DFT-r2SCAN run on HfPd2Cu in I4/mmm finished: density = 12.38 g cm⁻³, E_hull (compound itself excluded from the hull) = 21 meV per atom, crystal binding energy relative to isolated atoms = 5.26 eV per atom, total DOS at the Fermi energy = 0.37 per eV per atom
r2SCAN+rVV10 run on CsSc12As6Te9 in P-62m finished: formation enthalpy = -1.48 eV per atom
DFT-HSE06 run on YMn4Al7Te16 in P-4 finished: formation enthalpy = -0.68 eV per atom
DFT-r2SCAN run on Sr2Ga2Se5 in Pna21 finished: formation enthalpy = -1.46 eV per atom
G0W0 from r2SCAN run on BiZn7O3F13 in P-1 finished: computed G₀W₀ gap = 2.85 eV
DFT-r2SCAN run on Y2BiO(111) surface in P4/nmm finished: E_vac − E_F = 3.26 eV
DFT-r2SCAN run on ZnGa5TiN7 in P1 finished: computed minimum direct band gap = 2.92 eV
r2SCAN+rVV10 run on pyrite-type CdSe2 finished: rigidity modulus = 23 GPa, Young's modulus = 60 GPa
r2SCAN+rVV10 run on Be4PoSe3 in I-42m finished: mean atomic volume = 18.8 Å^3/atom
DFT-r2SCAN run on BeSiP2 in Cmmm finished: mean atomic volume = 17.5 Å^3/atom
r2SCAN+rVV10 run on Pt2SbP7F24(11-23) surface in R3m finished: surface energy γ = 0.13 J/m^2
DFT-HSE06 run on Sn4SF6 in R3 finished: computed band gap E_g = 3.31 eV
DFT-r2SCAN run on MgAl2SiC3 in Pmn21 finished: formation enthalpy = -0.17 eV per atom
DFT-r2SCAN run on Li3Mn3O8 in P4332, point defect v_O (q = 0), O-rich finished: defect formation energy = 0.98 eV
DFT-r2SCAN run on MgNb2O6 in P3 finished: mean atomic volume = 11.6 Å^3/atom [experimental value: MgNb2O6 (Pbcn): volume = 11.31 Å³/atom (diffraction)]
DFT-r2SCAN run on V2O5 in C2/m finished: weighted surface energy γ̄ (Wulff shape) = 0.21 J/m^2, relative area of the most exposed facet family in the Wulff construction = 54 %, flatness of the equilibrium crystal habit = 2.36, elongation of the equilibrium morphology = 1.43, particle sphericity from the Wulff construction = 0.69, energy of formation for a particle 5 nanometres in size = -2.436 eV per atom
DFT-r2SCAN run on Fe2PtGe in P4/mmm finished: formation enthalpy = -0.17 eV per atom
DFT-r2SCAN run on Be2SnGeP4 in I-4 finished: elongation of the equilibrium morphology = 1.05, flatness of the equilibrium crystal habit = 1, relative area of the most exposed facet family in the Wulff construction = 34 %, weighted surface energy γ̄ (Wulff shape) = 1.08 J/m^2, energy of formation for a particle 5 nanometres in size = -0.145 eV per atom, particle sphericity from the Wulff construction = 0.96
r2SCAN+rVV10 run on Pt6CuTe in Fm-3m, (211) surface finished: E_vac − E_F = 4.91 eV
DFT-r2SCAN run on Bi7Ge6SbO24 in R3 finished: STH binding energy = 0.80 eV, separation between the STH level and the top of the valence band = 1.75 eV
HSE06+D3 run on KMg2BiTe in Pnnm finished: computed band gap E_g = 1.88 eV
DFT-HSE06 run on RaHfTe3 in Pnma finished: computed minimum direct band gap = 0.85 eV
DFT-r2SCAN run on TiSn6O8 in F-43m finished: mean atomic volume = 20.2 Å^3/atom
DFT-r2SCAN run on Sm2HfN3 in Immm finished: rigidity modulus = 95 GPa, Young's modulus = 237 GPa